| formula | space group | method | remark | result | experimental value |
|---|---|---|---|---|---|
| Mn1 O4 Sn1 Zn1 | P4_122, No. 91 | r²SCAN+U and HSE06 | - | high-frequency dielectric constant 3.82; ε_ion 6.77; optical index n 1.96; double refraction 0.002; below-bandgap Fresnel reflectance 0.105; clamped-ion polarisability 9.82 Å³ per formula unit | - |
| O1 Pr1 Sb1 Zn1 | P4/nmm, No. 129 | DFT (r2SCAN) | - | high-frequency dielectric constant 10.3; ε_ion 13.2; optical index n 3.21; double refraction 0.504; below-bandgap Fresnel reflectance 0.276; clamped-ion polarisability 15.3 Å³ per formula unit | - |
| As1 Sb3 Se6 | P2_1/m, No. 11 | r²SCAN and r²SCAN+rVV10 | - | high-frequency dielectric constant 16.9; ε_ion 34.2; optical index n 4.11; double refraction 1.244; below-bandgap Fresnel reflectance 0.370; clamped-ion polarisability 56.1 Å³ per formula unit | - |
| KNdGeS4 | P21 | r²SCAN and r²SCAN+rVV10 | - | high-frequency dielectric constant 4.57; ε_ion 4.92; optical index n 2.14; double refraction 0.285; below-bandgap Fresnel reflectance 0.132; clamped-ion polarisability 23.4 Å³ per formula unit | - |
| NaY(BH4)4 | C2221 | DFT (r2SCAN) | - | high-frequency dielectric constant 2.33; optical index n 1.53; double refraction 0.009; below-bandgap Fresnel reflectance 0.043; clamped-ion polarisability 17.4 Å³ per formula unit; highest polar LO phonon frequency 2586 1/cm | - |
| Cs1 Ho1 Te3 Zn1 | Cmcm, No. 63 | r²SCAN and r²SCAN+rVV10 | - | high-frequency dielectric constant 6.11; ε_ion 5.31; optical index n 2.47; double refraction 0.414; below-bandgap Fresnel reflectance 0.180; clamped-ion polarisability 31.8 Å³ per formula unit | - |
| Ag1 O8 S2 Sc1 | C2/m, No. 12 | hybrid DFT (HSE06) | - | high-frequency dielectric constant 2.71; optical index n 1.65; double refraction 0.031; below-bandgap Fresnel reflectance 0.060; clamped-ion polarisability 14.3 Å³ per formula unit | - |
| O6 Sr1 W1 Zr1 | P-31c, No. 163 | DFT (r2SCAN) | - | high-frequency dielectric constant 3.91; ε_ion 14.7; optical index n 1.98; double refraction 0.311; below-bandgap Fresnel reflectance 0.108; clamped-ion polarisability 15.5 Å³ per formula unit | - |
| F6 K1 Rh1 | R-3, No. 148 | r²SCAN and HSE06 | - | high-frequency dielectric constant 2.55; ε_ion 3.18; optical index n 1.60; double refraction 0.022; below-bandgap Fresnel reflectance 0.053; clamped-ion polarisability 9.33 Å³ per formula unit | - |
| 2H-WS2 | P63/mmc | hybrid DFT (HSE06) | - | high-frequency dielectric constant 10.1; optical index n 3.18; double refraction 1.342; below-bandgap Fresnel reflectance 0.272; clamped-ion polarisability 9.88 Å³ per formula unit | refractive index = 2.44 (layered, uniaxial, at 1550 nm, along c, spectroscopic ellipsometry), size of the birefringence = 1.31 (roughly, optically negative, for light of 1,550 nm, by spectroscopic ellipsometry, on exfoliated multilayer flakes); WS2 (3R, R3m): electronic permittivity = 19 (in the basal plane, 298 K, derived from reflectance at 0.83 um) |
| BaZnSiO4 (barium zinc orthosilicate) | P6_3, No. 173 | DFT (r2SCAN) | - | high-frequency dielectric constant 3.01; optical index n 1.74; double refraction 0.015; below-bandgap Fresnel reflectance 0.072; clamped-ion polarisability 9.99 Å³ per formula unit; highest polar LO phonon frequency 989 1/cm | - |
| F1 Li1 Na1 Ni1 O4 P1 | P2_1/c, No. 14 | hybrid DFT (HSE06) | - | high-frequency dielectric constant 2.58; optical index n 1.61; double refraction 0.028; below-bandgap Fresnel reflectance 0.054; clamped-ion polarisability 7.83 Å³ per formula unit | - |
| K2NHS2O6 (dipotassium imidodisulfate) | C2/c, No. 15 | DFT (r2SCAN) | has imaginary modes | high-frequency dielectric constant 2.32; optical index n 1.52; double refraction 0.037; below-bandgap Fresnel reflectance 0.043; clamped-ion polarisability 12.1 Å³ per formula unit; highest polar LO phonon frequency 3555 1/cm | - |
| CdZnTeSe | R3m | r²SCAN and r²SCAN+rVV10 | - | high-frequency dielectric constant 7.71; ε_ion 3.67; optical index n 2.78; double refraction 0.025; below-bandgap Fresnel reflectance 0.221; clamped-ion polarisability 18.6 Å³ per formula unit | - |
| O3 Sb1 Sc1 | R3m, No. 160 | DFT (r2SCAN) | - | high-frequency dielectric constant 4.36; ε_ion 7.27; optical index n 2.09; double refraction 0.118; below-bandgap Fresnel reflectance 0.124; clamped-ion polarisability 9.33 Å³ per formula unit | - |
| CsAg3Se2 | C2/m | r²SCAN and r²SCAN+rVV10 | - | high-frequency dielectric constant 7.36; optical index n 2.71; double refraction 0.325; below-bandgap Fresnel reflectance 0.213; clamped-ion polarisability 24.9 Å³ per formula unit; highest polar LO phonon frequency 178 1/cm | - |
| C10H8CoN6O4S2 | P-1 | r²SCAN+rVV10 and HSE06 | - | high-frequency dielectric constant 3.42; ε_ion 1.59; optical index n 1.85; double refraction 0.357; below-bandgap Fresnel reflectance 0.089; clamped-ion polarisability 35.9 Å³ per formula unit | - |
| As2 Mg1 Te4 | R-3m, No. 166 | r²SCAN and r²SCAN+rVV10 | - | high-frequency dielectric constant 23.6; ε_ion 103; optical index n 4.86; double refraction 1.151; below-bandgap Fresnel reflectance 0.434; clamped-ion polarisability 41.2 Å³ per formula unit | - |
| O6 Sb1 Sr1 Ta1 | P-31c, No. 163 | DFT (r2SCAN) | - | high-frequency dielectric constant 3.56; ε_ion 8.79; optical index n 1.89; double refraction 0.261; below-bandgap Fresnel reflectance 0.094; clamped-ion polarisability 14.4 Å³ per formula unit | - |
| ramsdellite manganese dioxide | - | r²SCAN+U and HSE06 | - | high-frequency dielectric constant 7.11; ε_ion 7.71; optical index n 2.67; double refraction 0.666; below-bandgap Fresnel reflectance 0.207; clamped-ion polarisability 4.79 Å³ per formula unit | MnO2 (phase not stated): refractive index = 2.25 (at 589 nm) |
| Ca3 Ga4 O9 | Cmm2, No. 35 | hybrid DFT (HSE06) | - | high-frequency dielectric constant 3.12; optical index n 1.77; double refraction 0.001; below-bandgap Fresnel reflectance 0.077; clamped-ion polarisability 21.1 Å³ per formula unit | - |
| Ba4CaS5 | R-3m | hybrid DFT (HSE06) | - | high-frequency dielectric constant 4.36; optical index n 2.09; double refraction 0.011; below-bandgap Fresnel reflectance 0.124; clamped-ion polarisability 38.5 Å³ per formula unit | - |
| Cd1 Mg1 S2 | Pna2_1, No. 33 | DFT (r2SCAN) | - | high-frequency dielectric constant 4.47; ε_ion 3.02; optical index n 2.11; double refraction 0.022; below-bandgap Fresnel reflectance 0.128; clamped-ion polarisability 12.3 Å³ per formula unit | - |
| Al2 As3 In1 | Cc, No. 9 | r²SCAN and r²SCAN+rVV10 | - | high-frequency dielectric constant 9.20; ε_ion 2.32; optical index n 3.03; double refraction 0.025; below-bandgap Fresnel reflectance 0.254; clamped-ion polarisability 25.5 Å³ per formula unit | - |
| Cu5O2(AsO4)2 | P-1 | hybrid DFT (HSE06) | - | high-frequency dielectric constant 3.93; optical index n 1.98; double refraction 0.180; below-bandgap Fresnel reflectance 0.108; clamped-ion polarisability 23.1 Å³ per formula unit | - |
| Cd1 Ga1 Sb1 Te1 | R3m, No. 160 | hybrid DFT (HSE06) | - | high-frequency dielectric constant 10.8; optical index n 3.28; double refraction 0.144; below-bandgap Fresnel reflectance 0.284; clamped-ion polarisability 22.9 Å³ per formula unit | - |
| Ag1 Ba1 Bi1 Se3 | P2_1/m, No. 11 | hybrid DFT (HSE06) | - | high-frequency dielectric constant 8.38; optical index n 2.90; double refraction 0.444; below-bandgap Fresnel reflectance 0.237; clamped-ion polarisability 29.1 Å³ per formula unit | - |
| C2 Cl2 O4 Pb2 | C2/m, No. 12 | hybrid DFT (HSE06) | - | high-frequency dielectric constant 4.06; optical index n 2.01; double refraction 0.156; below-bandgap Fresnel reflectance 0.113; clamped-ion polarisability 19.9 Å³ per formula unit | - |
| Hf2 N2 Se1 | P6_3/mmc, No. 194 | hybrid DFT (HSE06) | - | high-frequency dielectric constant 8.07; optical index n 2.84; double refraction 0.109; below-bandgap Fresnel reflectance 0.230; clamped-ion polarisability 12.5 Å³ per formula unit | - |
| Sr2CuFeO3S | P4/nmm | hybrid DFT (HSE06) | - | high-frequency dielectric constant 4.95; optical index n 2.23; double refraction 0.119; below-bandgap Fresnel reflectance 0.144; clamped-ion polarisability 16.1 Å³ per formula unit | - |
| CuAlS2 | P-4m2 | hybrid DFT (HSE06) | - | high-frequency dielectric constant 5.43; optical index n 2.33; double refraction 0.054; below-bandgap Fresnel reflectance 0.160; clamped-ion polarisability 10.4 Å³ per formula unit | CuAlS2 (chalcopyrite, I-42d): refractive index = 2.4 |
| Sr2CrN3 | P-1 | DFT (r2SCAN) | - | high-frequency dielectric constant 6.24; ε_ion 9.33; optical index n 2.50; double refraction 0.421; below-bandgap Fresnel reflectance 0.183; clamped-ion polarisability 14.2 Å³ per formula unit | - |